Calculations on ZrVAl6 in P4/mmm with DFT-PBE yield an electronic DOS in a window of about ±0.4 eV centered on the Fermi energy of 0.548 states/eV per atom, a degree of spin polarisation around E<sub>F</sub> of 26.15 % and a largest local spin magnetic moment μ<sub>spin</sub> of 1.634 Bohr magnetons.

Calculations on a (001)-oriented film of ScN (approximately 9 Å thick, with In on the outermost Sc sites) with TPSS yield a calculated min. direct gap of 0.619 eV.

With DFT-PBEsol, we obtain for a Bi<sub>Se</sub> center (site 3 of 4) in ZrHf<sub>3</sub>Se<sub>8</sub> in P2/m (1 out of 16) a calculated energy separation between the highest filled and lowest empty states of 0.000 eV.

With WC, we obtain for TiZrSrBaO<sub>6</sub> in F-43m an E<sub>form</sub> of -3.29 eV atom⁻¹.

Calculations on L12 Ni3Fe in Pm-3m with DFT-PBE yield an atomic volume of 11.1 Å^3/atom. As measured, it has a volume of 11.14 Å³/atom (diffraction).

With optB86b-vdW, we obtain for the (100) surface of orthorhombic Bi2Se3 in Pnma (17.5 Å film) an EA of 4.58 eV.

With DFT (LDA), we obtain for hcp Ru in P63/mmc an electronic DOS in a window of about ±0.4 eV centered on the Fermi energy of 0.807 states/eV per atom.

With GFN1-xTB (tight binding), we obtain for CSi5 in P3m1 an electronic DOS in a window of about ±0.4 eV centered on the Fermi energy of 0.087 states/eV per atom.

With DFT (LDA), we obtain for the (010) surface of orthorhombic PtSi in Pnma (3.6 Å film) a surface energy of 1.46 J/m2.

With DFT-PBE, we obtain for a (11-20)-oriented Ni<sub>2</sub>SbTe<sub>2</sub> surface in P6<sub>3</sub>/mmc (3.9 Å thick film) a mean nearest-neighbor separation of 2.467 angstrom, a film thickness t from the outermost nuclear positions of 2.531 angstrom and a minimum interatomic distance of 2.462 angstrom.

Calculations on a Bi<sub>Te</sub> center (next to 1 Pt and 2 Ti) in PtTiSe<sub>2</sub>Te<sub>2</sub> in Pm (1 out of 8) with PBE+D3(BJ) yield an electronic DOS in a window of about ±0.4 eV centered on the Fermi energy of 0.331 states/eV per atom.

With DFT-PBEsol, we obtain for In<sub>2</sub>Ag<sub>2</sub>TeSe<sub>3</sub> in Fmm2 a transverse wave speed c<sub>T</sub> in a polycrystalline solid of 1.544 km/s and a θ<sub>D</sub> from elastic constants of 169.5 K.

Calculations on the (11-20) surface of wurtzite GaAs in P63mc (4.0 Å film) with PW91 yield an EA of 3.73 eV. In experiments on GaAs (cubic, F-43m), the electron affinity is 4.07 eV.

With vdW-DF2, we obtain for the (110) surface of NaTl in Pm-3m (16.3 Å film) a work function φ of 2.51 eV.

With revPBE, we obtain for the (110) surface of BiTaO4 in I41/amd (10.6 Å film) an ionization energy of 7.13 eV.

Calculations on a (010)-oriented SnCuAg<sub>2</sub> surface in P2<sub>1</sub>/m (7.0 Å thick film) with DFT-PBE yield an electronic DOS in a window of about ±0.2 eV centered on the Fermi energy of 0.372 states/eV per atom.

With DFT-PBEsol, we obtain for inverse spinel Cd2SnO4 in Imma a lattice parameter a of 6.417 angstrom, a lattice constant b of 6.488 angstrom, a cell length c of 9.458 angstrom, a theoretical density of 6.875 g/cm3, a mean nearest-neighbor separation of 2.120 angstrom and an avg. distance from Sn to its 6 NNs of 2.109 angstrom.

Calculations on Pd5CdAs in P4/mmm with DFT (LDA) yield an electronic DOS in a window of about ±0.4 eV centered on the Fermi energy of 0.364 states/eV per atom.

Calculations on a (010)-oriented columbite TiO<sub>2</sub> surface (5.6 Å thick film) with DFT-HSE06 yield an ionization energy of 8.37 eV. Experimentally, TiO2 (phase not stated) has an ionisation energy of 7.3 eV.

Calculations on a (010)-oriented NiPdSi<sub>2</sub> surface in Pmc2<sub>1</sub> (11.9 Å thick film) with DFT (LDA) yield a work function φ of 4.62 eV.

With DFT (LDA), we obtain for a (001)-oriented NiPd surface in C2/m (13.0 Å thick film) a work function φ of 5.24 eV.

With DFT-PBEsol, we obtain for CuZnSi<sub>2</sub>O<sub>6</sub> in Cm a theoretical density of 4.792 g/cm3, a mean nearest-neighbor separation of 1.732 angstrom, a lattice parameter a of 11.69 angstrom, a lattice constant b of 2.760 angstrom, a cell length c of 6.465 angstrom and a lattice parameter β (conventional cell) of 110.9 degrees.

Calculations on B substituting for Cd in Mg4CdO5 in I4/m (1 in 4) with DFT-PBE yield a substitutional energy of 0.10 eV.

Calculations on a two-dimensional (2D) nanosheet of CrOCl with DFT (LDA) yield an ionization energy of 5.67 eV.

With DFT-HSE06, we obtain for a (100)-oriented In<sub>3</sub>P<sub>2</sub>Sb surface in I-4m2 (8.6 Å thick film) an EA of 3.69 eV.

Calculations on a Si<sub>Ge</sub> center in GeSSe in C2 (1 out of 12) with DFT-PBEsol yield a substitutional energy of -0.75 eV.

With DFT-PBE, we obtain for Rh<sub>3</sub>Pt<sub>5</sub> in I4/mmm an electronic DOS in a window of about ±0.4 eV centered on the Fermi energy of 1.552 states/eV per atom.

Calculations on ZnCd<sub>5</sub>Te<sub>6</sub> in P3m1 with DFT (LDA) yield a lattice parameter a of 4.480 angstrom and a cell length c of 22.17 angstrom.

Calculations on a (11-20)-oriented Al<sub>3</sub>GaPAs<sub>3</sub> surface in R3m (6.0 Å thick film) with DFT-PBE yield a surface energy of 0.75 J/m2.

With DFT-PBE, we obtain for a two-dimensional (2D) nanosheet of Co<sub>2</sub>I<sub>3</sub>Cl a mean nearest-neighbor separation of 2.633 angstrom, a geometric thickness (center to center of the outermost atoms) of 3.208 angstrom, a lattice parameter a of 3.921 angstrom, a lattice constant b of 6.779 angstrom, an avg. distance from Cl to its 3 NNs of 2.510 angstrom and an avg. distance from I to its 3 NNs of 2.776 angstrom.

Calculations on a (001)-oriented diamond cubic Si surface (5.4 Å film with H-terminated surfaces) with HSE06@PBE yield a calculated min. direct gap of 2.745 eV. Experiment gives bulk Si (Fd-3m) a smallest direct gap of 3.4 eV (298 K, at Γ).

With DFT (LDA), we obtain for a N<sub>i</sub><sup>0</sup> center in HfSi<sub>5</sub>N<sub>8</sub> in I-4 (28-atom host supercell) a net spin magnetization integrated over the cell of 1 Bohr magnetons and a largest local spin magnetic moment μ<sub>spin</sub> of 0.140 Bohr magnetons.